DFT results

compound  symmetry  case  method  calculated bandgap [eV]  expt.
Co3Pd  Pm-3m  -  DFT (PBE)  0.00  -
(001) In surface  Fm-3m  21.6 Å thick film  DFT (PBEsol)  0.00  bulk In (I4/mmm): band gap 0 eV (a metal, no gap)
TaNbCN  P3m1  (11-20) surface, 9.0 Å film  DFT (r2SCAN)  0.00  -
defect chalcopyrite ZnGa2Se4  I-4  -  HSE06@PBE  2.21  band gap 2.2 eV (defect chalcopyrite, 298 K, approximate)
As2S3  P-1  sheet, 2 layers  r²SCAN+D3(BJ)  2.20  bulk As2S3 (amorphous): optical gap 2.32 eV (Tauc plot)
GaNbO4  C2/m  -  DFT (PBEsol)  3.58  -
(0001) GaAlO3 surface  R-3  17.7 Å thick film  HSE06@PBE  5.60  GaAlO3 (alloy, R-3c): band gap 6.45 eV (film, XPS energy-loss onset)
PdNiSi2  Pmmn  -  DFT (r2SCAN)  0.00  -
(010) YSc2In2N5 surface  Imm2  4.6 Å thick film  DFT (PBE)  1.11  -
(100) Zn4Se2TeS surface  I-42m  14.2 Å thick film  r²SCAN+rVV10  1.00  -
Janus SnSSe  -  -  HSE06@PBE  1.40  SnSSe (alloy, P-3m1): band gap 1.59 eV (nanostructure, diffuse reflectance)
CaHCl  P63/mmc  -  HSE06@PBE  5.05  -
Mo2AsP  Pmn21  (100) surface, 9.9 Å film  DFT-LDA  0.00  -
HP3-SiS2  -  -  hybrid DFT (HSE06)  4.34  -
(001) ordered Si0.5Ge0.5 surface  Pmma  d_slab = 11.2 Å, hydrogen termination  HSE06@PBE  1.78  Si0.5Ge0.5 (alloy, amorphous): optical gap 1.43 eV (film, hydrogenated a-Si,Ge:H, about 50 at.% Ge, magnetron sputtered, Tauc plot)
NiHfO3  R-3  -  PBEsol+U  3.63  -